At the HSE06@PBE level, GaAl2N3 (Pm) (+0.5% uniaxial strain along [010]) shows a calculated energy band gap of 4.3 eV. Measurements on GaAl2N3 (alloy, P63mc) find a band gap of 4.87 eV (film, optical transmittance and reflectance).
At the DFT (PBEsol) level, ZrTiSi₂ (Pmn2₁) ([001] axis strained uniaxially by -3%) shows a maximum distance from Zr to its first-shell neighbors of 2.894 angstrom and a mean transverse normal strain of 0.739 %.
At the DFT (r2SCAN) level, LuYOsZn (F-43m) shows an electronic density of states near the Fermi level (within about 0.2 eV) of 0.485 states/eV per atom and an average Fermi velocity of 5.671 10⁵ m/s.
At the LDA+SOC level, CuAg₂Sn (Fm-3m) shows an electronic density of states near the Fermi level (within about 0.2 eV) of 0.229 states/eV per atom and an average Fermi velocity of 11.34 10⁵ m/s.
At the DFT (PBEsol) level, HfGeSi₂O₈ (I-4m2) (remark: without LO-TO splitting) shows a highest optical phonon frequency at Γ of 1067 cm-1.
According to DFT (PBE), a sheet of CdCuBr4 has a work function Φ of 6.4 eV.
According to DFT (PBEsol), TiZrO₄ (Cmmm) (pressure: 5 GPa) has a volume per atom of 11 A^3/atom.
At the GFN1-xTB (tight binding) level, h-BN (P63/mmc) (+1.6% uniaxial strain along [11-20]) (remark: without LO-TO splitting) shows a highest optical phonon frequency at Γ of 1235 cm-1. When unstrained BN (hexagonal, P63/mmc) is measured, the highest zone-centre phonon is 1370 cm⁻¹ (Lorentz oscillator parameters from literature infrared data).